Simulation summary

LDA gives Al2ScSr (space group Amm2, no. 38) a mean atomic volume of 23.7 Å³/atom.

r2SCAN gives Cd2Cu2Ba2S5 (space group C2/m, no. 12) (uniaxial [001] strain of +2%) a mean atomic volume of 23.4 Å³/atom.

optB88-vdW predicts that Pt3Ge2 (space group P-3m1) has a mean atomic volume of 17.8 Å³/atom. When Pt3Ge2 (Pnma) is measured, the volume is 15.83 Å³/atom (diffraction).

PET-OMAD-S (machine-learned potential) gives silicon carbide (space group P3m1, no. 156) a mean atomic volume of 10.3 Å³/atom. As measured, SiC (R3m) has a volume of 10.33 Å³/atom (diffraction).

GAM predicts that NaGeCl3 (space group R3c, no. 161) ((0001) biaxial strain, ε = +2.25%) has a mean atomic volume of 31.1 Å³/atom.

PBEsol gives Ni2ZrMg (space group Fm-3m, no. 225) a mean atomic volume of 14.7 Å³/atom.

PBEsol predicts that RbBrF6 (space group R-3m) (-1.5% biaxial strain in the (10-10) plane) has a mean atomic volume of 16.7 Å³/atom.

r2SCAN predicts that TaHf3N (space group Pm-3m, no. 221) has a mean atomic volume of 17.4 Å³/atom.

PBEsol gives scheelite-type CaMoO4 (space group I41/a) (+3% biaxial strain in the (110) plane) a mean atomic volume of 13.2 Å³/atom. In experiments on unstrained CaMoO4 (I41/a), the volume is 12.98 Å³/atom (diffraction).

r2SCAN predicts that Na2CsP (space group Pmmn, no. 59) has a mean atomic volume of 32.0 Å³/atom.

PET-OMat-S (machine-learned potential) predicts that B2 LuZn (space group Pm-3m) has a mean atomic volume of 21.3 Å³/atom. Experimentally, LuZn (Pm-3m) has a volume of 21.27 Å³/atom (diffraction).

PET-OMAD-S (machine-learned potential) predicts that Au5Ta (space group C2/m, no. 12) (at 3 GPa) has a mean atomic volume of 16.8 Å³/atom.

vdW-DF-C09 predicts that Zn3CuCa2 (space group R-3m, no. 166) has a mean atomic volume of 18.5 Å³/atom.

PET-MAD-S 1.6 (machine-learned potential) predicts that InCu2BTeSe3 (space group P1, no. 1) has a mean atomic volume of 21.8 Å³/atom.

SevenNet-l3i5 (machine-learned potential) predicts that tetranickel nitride (space group Pm-3m, no. 221) has a mean atomic volume of 10.2 Å³/atom.

PBEsol gives ScTiN (space group P-6m2) a mean atomic volume of 13.5 Å³/atom.